DFT results

When the barium gold sulfide BaAu2S2 (space group I4/mmm) is calculated with HSEsol, the theoretical least direct gap is 1.00 eV, the density is 9.17 g/cm³ and the energy above competing phases is 297 meV/atom. Experimentally, BaAu2S2 (I41/amd) has a band gap of 2.49 eV.
When ordered Cs0.5Na0.5H (space group Cmce) is calculated with HSE06 hybrid DFT, the theoretical least direct gap is 3.87 eV.
We ran HSE06 hybrid DFT on CaS·2H2O (space group P4mm) and found that its theoretical least direct gap is 4.89 eV.
When Cs3MnCl4 (space group R-3m) is calculated with r²SCAN+U, the theoretical least direct gap is 2.22 eV.
We ran HSEsol on the rubidium mercury fluoride Rb2HgF4 (space group I4/mmm) and found that its theoretical least direct gap is 5.22 eV, its theoretical band gap with spin-orbit coupling is 3.42 eV, its density is 5.28 g/cm³ and its energy above competing phases is 7 meV/atom.
We ran r2SCAN meta-GGA on the potassium silver fluoride K5Ag3F12 (space group P-1) and found that its theoretical least direct gap is 0.43 eV.
When Ra2ThO4 (space group P21/c) is calculated with HSE06 hybrid DFT, the theoretical least direct gap is 4.24 eV, the density is 8.50 g/cm³ and the energy above competing phases is -4 meV/atom.
When trirutile LiFe2F6 (space group P42/mnm) is calculated with HSE06 hybrid DFT, the theoretical least direct gap is 0.94 eV.
When AgHg4O4F (space group C2/c) is calculated with r2SCAN meta-GGA, the theoretical least direct gap is 1.26 eV.
When Li3AuS2 (space group Ibam) is calculated with HSEsol, the theoretical least direct gap is 2.58 eV, the theoretical band gap with spin-orbit coupling is 2.39 eV, the density is 4.69 g/cm³ and the energy above competing phases is -8 meV/atom.
When SbNS2F6 (space group C2/m) is calculated with HSE06 hybrid DFT, the theoretical least direct gap is 3.07 eV.
We ran r²SCAN+U on RbCrF3 (space group P-62m) and found that its theoretical least direct gap is 3.03 eV.
We ran HSE06 hybrid DFT on PbGeO3 (space group R-3) and found that its theoretical least direct gap is 4.33 eV.
We ran r²SCAN+U on the strontium molybdenum oxide SrMoO3 (space group P21/m) and found that its theoretical least direct gap is 1.05 eV.
We ran HSEsol on the potassium lithium cadmium sulfide KLiCdS2 (space group I-4m2) and found that its theoretical least direct gap is 2.91 eV, its density is 3.27 g/cm³ and its energy above competing phases is 15 meV/atom.
When the lithium vanadium oxide LiVO3 (space group Pnma) is calculated with HSE06 hybrid DFT, the theoretical least direct gap is 4.64 eV. In the lab, LiVO3 (C2/c) shows a band gap of 3.1 eV (powder, 295 K, diffuse reflectance).
We ran HSE06 hybrid DFT on Tm2O3 (space group R-3c) (remark: 4f levels left out) and found that its theoretical least direct gap is 6.31 eV. Experimentally, Tm2O3 (Ia-3) has a band gap of 5.4 eV.
We ran HSE06 hybrid DFT on AlGeSbO6 (space group P312) and found that its theoretical least direct gap is 3.36 eV.
We ran r²SCAN+U on the cesium iron titanium oxide CsFeTiO4 (space group P63) and found that its theoretical least direct gap is 3.39 eV.
We ran HSE06 hybrid DFT on the rubidium silver phosphide Rb3Ag3P2 (space group R-3m) and found that its theoretical least direct gap is 2.09 eV.
We ran HSE06 hybrid DFT on the potassium nickel ruthenium oxide KNiRuO4 (space group Pm) and found that its theoretical least direct gap is 1.06 eV and its density is 4.47 g/cm³.
When the strontium cadmium phosphide SrCd2P2 (space group P-3m1) is calculated with HSEsol, the theoretical least direct gap is 1.51 eV, the density is 5.36 g/cm³ and the energy above competing phases is -92 meV/atom. Experimentally, it has a band gap of 1.29 eV (a direct gap, at 298 K, by photoluminescence, on a powder).
We ran HSE06 hybrid DFT on the bismuth zinc oxide Bi2ZnO6 (space group P-31m) and found that its theoretical least direct gap is 1.18 eV. In the lab, Bi2ZnO6 (P42/mnm) shows a band gap of 1.7 eV (powder, optical band gap).
We ran HSE06 hybrid DFT on InGe3Te (space group P-3m1) and found that its theoretical least direct gap is 0.40 eV.